Simulation summary

## perovskite YbFeO₃
HSEsol results
formation enthalpy: -2.66 eV per atom

## orthorhombic LaInO₃
rVV10 results
volume: 14.6 Å³ per atom
experiment: volume = 13.97 Å³/atom (295 K, diffraction)

## distorted-rutile NbO₂ (I4₁/a, no. 88)
revPBE+D3 results
computed E_g: 0.50 eV
experiment: band gap = 0.88 eV

## Ni₃P (I4̄, no. 82)
HSEsol results
net magnetic moment μ: 0.20 μB per atom

## NiPS₃ (C2/m, no. 12)
r²SCANh results
unit cell dimension a: 5.843 Å
unit cell dimension b: 10.121 Å
length of lattice vector c: 6.922 Å
lattice angle β: 106.66 °
experiment: a = 5.815, b = 10.087, c = 6.627 Å (monoclinic layered, powder XRD, on the paper's own axes)

## VOCl (Pmmn)
optB88-vdW results
volume: 16.2 Å³ per atom
experiment: volume = 16.44 Å³/atom (diffraction)

## Ag₅IO₆ (R3̄c, no. 167)
rev-vdW-DF2 results
unit cell dimension a: 5.905 Å
length of lattice vector c: 32.838 Å
experiment: a = 5.937, c = 32.147 Å (diffraction)

## Zn₂P₂S₆ (C2/m, no. 12), geometry: r2SCAN-rVV10
HISS results
computed direct band gap: 4.08 eV

## CdCl₂ (R3̄m, no. 166), geometry: r2SCAN-rVV10
G0W0 from r²SCAN, plus r²SCAN's shift by spin-orbit coupling results
computed E_g: 5.93 eV
experiment: band gap = 6.4 eV (single crystal, near-normal-incidence reflectance)

## tetragonal rutile SnO₂
BLYP results
formation enthalpy: -1.54 eV per atom
experiment: formation enthalpy = -577.6 kJ/mol (298 K)

## Ti₃SiC₂ (P6₃/mmc, no. 194)
revTPSS results
rigidity modulus μ of the isotropic aggregate: 151 GPa
orientation-averaged Young's modulus: 359 GPa
polycrystalline Poisson's ratio ν: 0.192
elastic stiffness coefficient c11: 381 GPa
elastic stiffness coefficient c12: 89.7 GPa
elastic stiffness coefficient c13: 109 GPa
experiment: shear modulus = 143 GPa (polycrystal, ultrasound), Young's modulus = 310 GPa (ceramic), Poisson's ratio = 0.2 (298 K)

## skutterudite RhSb₃, at the r²SCAN equilibrium geometry
LAK results
computed E_g: 0.00 eV